Calculated properties

When IrAl5Cu intermetallic in P-6m2 (+4.5% (0001) biaxial strain, out-of-plane dimension fixed) is calculated with PBE, the mean NN distance is 2.685 angstrom, the min. Al–1NN distance is 2.594 angstrom and the longest Al bond length in the first coordination shell is 3.007 angstrom.
We ran PBEsol on beta-Ge3N4 in P63/m and found that its harmonic average of the effective mass of holes over crystal directions is 6.216 m₀.
When antiperovskite Ti3TlC is calculated with optB88-vdW, the DOS within ~0.2 eV of EF is 0.871 states/eV per atom.
When the lead mercury selenide PbHgSe2 in P-6m2 is calculated with PBE+D3(BJ), the mean atomic volume is 33.7 Å³/atom.
We ran PBE+SOC on the sodium lithium telluride NaLiTe in P4/nmm and found that its mean atomic volume is 25.3 Å³/atom. As measured, NaLiTe (Pnma) has a volume of 25.07 Å³/atom (diffraction).
When VWSi4 in Cmmm (-0.5% uniaxial strain along [100]) is calculated with r²SCAN, the mean atomic volume is 13.0 Å³/atom.
We ran MACE-MPA-0+D3(BJ) (machine-learned potential) on Mg3Cd2O5 in Immm (+2% biaxial strain in the (001) plane) and found that its mean atomic volume is 11.2 Å³/atom.
When HfSSe in P3m1 (-3% uniaxial strain parallel to [0001]) is calculated with MACE-MPA-0+D3(BJ) (machine-learned potential), the mean atomic volume is 22.2 Å³/atom.
We ran LDA on ordered PbSe0.25Te0.75 in R-3m ((0001)-plane biaxial strain: -1.2%) and found that its lattice parameter a is 4.405 angstrom, its c lattice constant is 44.21 angstrom, its ρ_calc is 8.656 g/cm³, its mean NN distance is 3.123 angstrom, its min. Te–1NN distance is 3.173 angstrom and its longest Te bond length in the first coordination shell is 3.179 angstrom.
We ran PBE on the gallium phosphide GaP (in the AlP lattice) and found that its relative permittivity εr (electronic contribution, averaged over directions) is 10.65, its direction-averaged n(0) is 3.263 and its optical anisotropy Δn (ne − no) is 0.000. In the lab, unstrained GaP (F-43m) shows a refractive index of 2.964 (at 10000 nm). In the lab, unstrained GaP (cubic, F-43m) shows an electronic permittivity of 9.11.
We ran PBEsol on ordered Ge0.75Si0.25O2 in P2/m (at 10 GPa) and found that its harmonic average of the effective mass of holes over crystal directions is 1.227 m₀.
When the barium zirconium sulfide BaZrS3 in P63/mmc (in the BaZrSe3 lattice) is calculated with PBE, the mean NN distance is 2.795 angstrom and the mean distance d_avg of the 2 nearest atoms from the S site is 2.592 angstrom.
We ran r²SCAN on the lanthanum oxide LaO in Fm-3m and found that its DOS within ~0.2 eV of EF is 0.490 states/eV per atom, its average band velocity magnitude at EF is 7.216 10⁵ m/s, its isotropic shear modulus μ (Hill approximation) is 68.22 GPa, its Young's modulus (Voigt–Reuss–Hill average) is 175.2 GPa, its second-order elastic constant C11 is 265.9 GPa and its second-order elastic constant C12 is 69.89 GPa.
When the lanthanum silver antimonide LaAgSb2 in P4/nmm ((100)-plane biaxial strain: +2.4%) is calculated with PBEsol, the DOS within ~0.2 eV of EF is 0.243 states/eV per atom and the mean in-plane normal stress in the tension-positive convention is 2.550 GPa.
We ran LDA on Pb2Ti2P3F3 in Pmmm and found that its mean atomic volume is 16.9 Å³/atom.
We ran SevenNet-l3i5 (machine-learned potential) on ordered HgS0.2Te0.8 in R3m and found that its wavenumber of the lowest-lying optical phonon at the Brillouin zone centre (negative if imaginary) is 13.72 cm-1.